MN12-SX run on C2N2Te2 (P212121) finished: calculated bandgap energy = 2.90 eV
PBEsol+SOC run on Zr₂C (dizirconium carbide) (P3̄m1, no. 164) finished: calculated bandgap energy = 0.00 eV
DFT (PBEsol) run on AuMo₂Se₄ (Fd3̄m, no. 227) (remark: not the ground state) finished: calculated bandgap energy = 0.00 eV
PBEsol+DMFT run on Zn₄CuRu₃ (Cmcm, no. 63) finished: calculated bandgap energy = 0.00 eV
vdW-DF2 run on Ga₇NP₆ (R3m, no. 160) finished: calculated bandgap energy = 0.00 eV
DFT (r2SCAN) run on ordered Ba₀.₂₅Sr₀.₇₅TiO₃ (Amm2, no. 38) finished: calculated bandgap energy = 2.26 eV [measured: Ba0.25Sr0.75TiO3 (alloy, Pm-3m): band gap = 3.4 eV (film, UV-vis spectrophotometry)]
DFT (PBEsol) run on AlPtYGe (Cmcm, no. 63), under biaxial strain of -3% in the (001) plane finished: calculated bandgap energy = 0.00 eV
DD-r²SCANH run on CsTlMnCl4Br2 (I-4m2) finished: calculated bandgap energy = 2.08 eV
hybrid DFT (HSE06) run on VMnGa (I4mm) finished: calculated bandgap energy = 0.00 eV
DFT (PBEsol) run on CrVB₂ (Amm2, no. 38), lattice fixed to that of TiVB₂ finished: calculated bandgap energy = 0.00 eV
hybrid DFT (HSE06) run on Sn₄CaSe₅ (R3̄m, no. 166) finished: calculated bandgap energy = 0.22 eV
HSE12s run on Au₇Ru (I4/mmm, no. 139) finished: calculated bandgap energy = 0.00 eV
HSE06+D3(BJ) run on C2HCl5 (Pnma) finished: calculated bandgap energy = 6.06 eV
hybrid DFT (HSE06) run on Sn₂BiAuCu (P3m1, no. 156) finished: calculated bandgap energy = 0.00 eV
hybrid DFT (HSE06) run on Bi2Sb2Se3Te3 (R3m) finished: calculated bandgap energy = 0.52 eV
hybrid DFT (HSE06) run on AgCaTeF (P4/nmm, no. 129), +0.5% axial strain in the [001] direction finished: calculated bandgap energy = 2.14 eV